Q: What does r2SCAN meta-GGA give for TlSe-type GaInSe2 (I4/mcm) (at 1 GPa)?
A: The lattice parameter along the a axis is 8.017 Å, the lattice constant c is 6.290 Å, the crystallographic density Dx is 5.627 g/cm³, the average nearest-neighbor distance is 2.606 Å, the minimum first-shell coordination distance d_min of Se is 2.427 Å and the longest Se–X distance (X = first-shell neighbor) is 2.427 Å.
Experimentally, GaInSe2 (I4/mcm) at ambient pressure has a = 8.051, c = 6.317 Å (X-ray diffraction).

Task: estimate the r2SCAN meta-GGA result for Al2AuSrGe (I4mm) (at 0.5 GPa).
Answer: lattice parameter along the a axis 4.289 Å, lattice constant c 11.27 Å, crystallographic density Dx 6.587 g/cm³, average nearest-neighbor distance 2.703 Å, minimum first-shell coordination distance d_min of Al 2.540 Å and longest Al–X distance (X = first-shell neighbor) 3.033 Å

Q: What does HSE06+D3 give for C2ZnN2 (I-42d)?
A: The lattice parameter along the a axis is 8.994 Å, the lattice constant c is 10.55 Å, the crystallographic density Dx is 1.828 g/cm³, the average nearest-neighbor distance is 1.320 Å, the minimum first-shell coordination distance d_min of N is 1.155 Å and the longest N–X distance (X = first-shell neighbor) is 1.155 Å.
Experimentally, C2ZnN2 (phase not stated) has a density of 1850 kg/m³ (298 K).

Q: What does r2SCAN+D3(BJ) give for Ca2N (R-3m)?
A: The lattice parameter along the a axis is 3.572 Å, the lattice constant c is 19.06 Å, the crystallographic density Dx is 2.228 g/cm³ and the average nearest-neighbor distance is 2.409 Å.
Experimentally, it has a = 3.638 Å (anti-CdCl2 type).

Task: estimate the HSE06 hybrid DFT result for GaAlHgSe2Te2 (C2).
Answer: lattice parameter along the a axis 8.370 Å, lattice constant b 11.33 Å, lattice constant c 5.997 Å, crystallographic density Dx 5.701 g/cm³, average nearest-neighbor distance 2.519 Å and ∠(a, c) of the conventional cell 133.3 °

Task: estimate the r2SCAN meta-GGA result for CuAgCdGeSe2Te2 (P1).
Answer: lattice parameter along the a axis 6.088 Å, lattice constant b 6.109 Å, lattice constant c 7.233 Å, crystallographic density Dx 5.829 g/cm³ and average nearest-neighbor distance 2.512 Å

Task: estimate the r2SCAN meta-GGA result for Cd2SSe (P3m1).
Answer: lattice parameter along the a axis 4.254 Å, lattice constant c 13.86 Å, crystallographic density Dx 5.134 g/cm³, average nearest-neighbor distance 2.585 Å, minimum first-shell coordination distance d_min of S 2.550 Å and longest S–X distance (X = first-shell neighbor) 2.574 Å

Task: estimate the r2SCAN+D3(BJ) result for phenanthrene (C14H10) (remark: doubtful: two programs disagree under rVV10).
Answer: lattice parameter along the a axis 8.380 Å
In experiments on it, a = 8.458, b = 6.164, c = 9.482 Å (synchrotron powder X-ray diffraction, on the paper's own axes).

Task: estimate the r2SCAN+D3(BJ) result for C3H6NSb (C2/c) (at 3 GPa).
Answer: lattice parameter along the a axis 10.34 Å, lattice constant b 5.938 Å, lattice constant c 15.05 Å, crystallographic density Dx 2.724 g/cm³, average nearest-neighbor distance 1.193 Å and minimum first-shell coordination distance d_min of H 1.084 Å
When C3H6NSb (C2/c) is measured, a = 11.313, b = 6.175, c = 16.701 Å (single crystal, 173 K, single-crystal X-ray diffraction, on the paper's own axes).

Task: estimate the r2SCAN+rVV10 result for Hf2TiS2Se4 (P-3m1).
Answer: lattice parameter along the a axis 3.648 Å, lattice constant c 18.08 Å, crystallographic density Dx 6.252 g/cm³ and average nearest-neighbor distance 2.589 Å

Task: estimate the rev-vdW-DF2 result for VTe2 (R3m) (at 0.5 GPa).
Answer: lattice parameter along the a axis 3.588 Å, lattice constant c 19.84 Å, crystallographic density Dx 6.893 g/cm³, average nearest-neighbor distance 2.696 Å, minimum first-shell coordination distance d_min of Te 2.693 Å and longest Te–X distance (X = first-shell neighbor) 2.702 Å

Task: estimate the r2SCAN meta-GGA result for Al5Mn2Sc (I4/mmm) (-0.8% biaxial strain parallel to (001)).
Answer: lattice parameter along the a axis 3.944 Å, lattice constant c 15.69 Å, crystallographic density Dx 3.943 g/cm³, average nearest-neighbor distance 2.629 Å, minimum first-shell coordination distance d_min of Al 2.576 Å and longest Al–X distance (X = first-shell neighbor) 2.921 Å

Q: What does r2SCAN meta-GGA give for TaN (P-62m) (+2% uniaxial strain along [1-100])?
A: The lattice parameter along the a axis is 5.279 Å, the lattice constant c is 2.905 Å, the crystallographic density Dx is 14.04 g/cm³, the average nearest-neighbor distance is 2.088 Å, the minimum first-shell coordination distance d_min of Ta is 2.040 Å and the longest Ta–X distance (X = first-shell neighbor) is 2.181 Å.
When unstrained TaN (hexagonal, P-62m) is measured, the density is 14.1 g/cm³ (directly measured, not X-ray density). When unstrained TaN (ε, hexagonal, P-62m) is measured, a = 5.185, c = 2.908 Å (powder, Debye-Scherrer X-ray diffraction).

Q: What does DFT (PBEsol) give for SmHO2 (P21/m)?
A: The lattice parameter along the a axis is 4.325 Å, the lattice constant b is 3.721 Å, the lattice constant c is 6.052 Å, the crystallographic density Dx is 6.563 g/cm³, the average nearest-neighbor distance is 1.641 Å and the ∠(a, c) of the conventional cell is 107.7 °.

Q: What does HSE06+D3 give for InHgTeI (P3m1) (+0.8% biaxial strain parallel to (0001))?
A: The lattice parameter along the a axis is 4.372 Å, the lattice constant c is 9.105 Å, the crystallographic density Dx is 6.278 g/cm³, the average nearest-neighbor distance is 2.801 Å, the minimum first-shell coordination distance d_min of In is 2.671 Å and the longest In–X distance (X = first-shell neighbor) is 2.846 Å.

Task: estimate the DFT (PBEsol) result for USSe (Pnma) (+0.5% [100] uniaxial strain).
Answer: lattice parameter along the a axis 7.208 Å, lattice constant b 3.992 Å, lattice constant c 8.526 Å, crystallographic density Dx 9.450 g/cm³, average nearest-neighbor distance 2.781 Å and minimum first-shell coordination distance d_min of Se 2.977 Å

Q: What does HSE06 hybrid DFT give for Sr4As2ClBr (P2/m) (P2/m chemical order, 46% hetero-pairs)?
A: The lattice parameter along the a axis is 7.763 Å, the lattice constant b is 4.536 Å, the lattice constant c is 7.857 Å, the crystallographic density Dx is 3.926 g/cm³ and the average nearest-neighbor distance is 3.124 Å.

Task: estimate the r2SCAN meta-GGA result for AlIn6P5Sb2 (R3m) (+2.4% biaxial strain parallel to (0001)).
Answer: lattice parameter along the a axis 4.356 Å, lattice constant c 72.65 Å, crystallographic density Dx 4.650 g/cm³, average nearest-neighbor distance 2.589 Å, minimum first-shell coordination distance d_min of Sb 2.656 Å and longest Sb–X distance (X = first-shell neighbor) 2.828 Å

Task: estimate the HSE06+D3 result for PtHf3Se8 (P1).
Answer: lattice parameter along the a axis 7.343 Å, lattice constant b 7.357 Å, lattice constant c 11.55 Å, crystallographic density Dx 7.645 g/cm³, average nearest-neighbor distance 2.579 Å and minimum first-shell coordination distance d_min of Se 2.515 Å

Task: estimate the DFT (PBEsol) result for FeCo2Ge4 (C2/m) (+0.8% biaxial strain in the (001) plane).
Answer: lattice parameter along the a axis 12.21 Å, lattice constant b 3.025 Å, lattice constant c 5.979 Å, crystallographic density Dx 7.684 g/cm³, average nearest-neighbor distance 2.290 Å and minimum first-shell coordination distance d_min of Ge 2.252 Å

Q: What does HSE06+D3 give for TaNbI6Br2 (C2) (+1.5% uniaxial strain along [010])?
A: The lattice parameter along the a axis is 13.38 Å, the lattice constant b is 7.635 Å, the lattice constant c is 9.442 Å, the crystallographic density Dx is 5.445 g/cm³, the average nearest-neighbor distance is 2.674 Å and the minimum first-shell coordination distance d_min of I is 2.676 Å.

Q: What does r2SCAN meta-GGA give for AlIn4PAs4 (Cm) (+1% biaxial strain parallel to (001))?
A: The lattice parameter along the a axis is 14.16 Å, the lattice constant b is 4.261 Å, the lattice constant c is 10.35 Å, the crystallographic density Dx is 5.035 g/cm³, the average nearest-neighbor distance is 2.557 Å and the minimum first-shell coordination distance d_min of P is 2.460 Å.

Q: What does HSE06+D3 give for C8H12N4 (P-1) (-1.2% uniaxial strain along [001])?
A: The lattice parameter along the a axis is 5.330 Å, the lattice constant b is 6.106 Å, the lattice constant c is 7.403 Å, the crystallographic density Dx is 1.208 g/cm³, the average nearest-neighbor distance is 1.143 Å and the minimum first-shell coordination distance d_min of C is 1.088 Å.
Experiment gives C8H12N4 (P-1) a = 5.422, b = 6.157, c = 7.628 Å (183 K, X-ray diffraction, on the paper's own axes).

Task: estimate the HSE06 hybrid DFT result for 87R-SiC.
Answer: lattice parameter along the a axis 3.074 Å, lattice constant c 218.7 Å, crystallographic density Dx 3.238 g/cm³ and average nearest-neighbor distance 1.882 Å
Measurements on it find a = 3.073, c = 211.12 Å (84R). Measurements on SiC (phase not stated) find a density of 3.211 g/cm³ (black abrasive grain, 98.7% SiC).

Task: estimate the r2SCAN meta-GGA result for TiCo4Al3 (I4/mmm) (at 9 GPa).
Answer: lattice parameter along the a axis 3.985 Å, lattice constant c 11.32 Å, crystallographic density Dx 6.735 g/cm³ and average nearest-neighbor distance 2.431 Å

Task: estimate the r2SCAN meta-GGA result for VCrPt6 (P4/mmm) (+1.5% biaxial strain in the (001) plane).
Answer: lattice parameter along the a axis 5.584 Å, lattice constant c 3.840 Å, crystallographic density Dx 17.66 g/cm³, average nearest-neighbor distance 2.744 Å, minimum first-shell coordination distance d_min of Cr 2.775 Å and longest Cr–X distance (X = first-shell neighbor) 2.792 Å

Q: What does r2SCAN meta-GGA give for In2Ag5 (Cccm)?
A: The lattice parameter along the a axis is 7.006 Å, the lattice constant b is 12.71 Å, the lattice constant c is 6.035 Å, the crystallographic density Dx is 9.503 g/cm³ and the average nearest-neighbor distance is 2.865 Å.

Task: estimate the HSE06+D3 result for C2H4N2Se2 (P21/c) (at 1 GPa).
Answer: lattice parameter along the a axis 3.969 Å, lattice constant b 7.945 Å, lattice constant c 8.361 Å, crystallographic density Dx 2.790 g/cm³, average nearest-neighbor distance 1.206 Å and minimum first-shell coordination distance d_min of H 1.030 Å

Q: What does r2SCAN meta-GGA give for In8Cu (I4/mmm) (at 2 GPa)?
A: The lattice parameter along the a axis is 9.717 Å, the lattice constant c is 4.440 Å, the crystallographic density Dx is 7.781 g/cm³, the average nearest-neighbor distance is 3.098 Å and the average distance from the Cu site to its 12 nearest neighbors is 3.113 Å.

Q: What does HSE06 hybrid DFT give for Al2CoSO8 (Cmmm)?
A: The lattice parameter along the a axis is 5.864 Å, the lattice constant b is 6.231 Å, the lattice constant c is 5.480 Å, the crystallographic density Dx is 4.527 g/cm³, the average nearest-neighbor distance is 1.710 Å and the minimum first-shell coordination distance d_min of Al is 1.806 Å.

Task: estimate the DFT (PBEsol) result for RhCoAl2 (Fm-3m).
Answer: lattice parameter along the a axis 5.812 Å, crystallographic density Dx 7.303 g/cm³ and average nearest-neighbor distance 2.516 Å

Task: estimate the r2SCAN meta-GGA result for TaBiO4 (Cmc21).
Answer: lattice parameter along the a axis 3.929 Å, lattice constant b 15.16 Å, lattice constant c 5.608 Å, crystallographic density Dx 9.025 g/cm³ and average nearest-neighbor distance 2.018 Å
When TaBiO4 (phase not stated) is measured, the density is 9.149 g/cm³ (from XRD lattice parameters).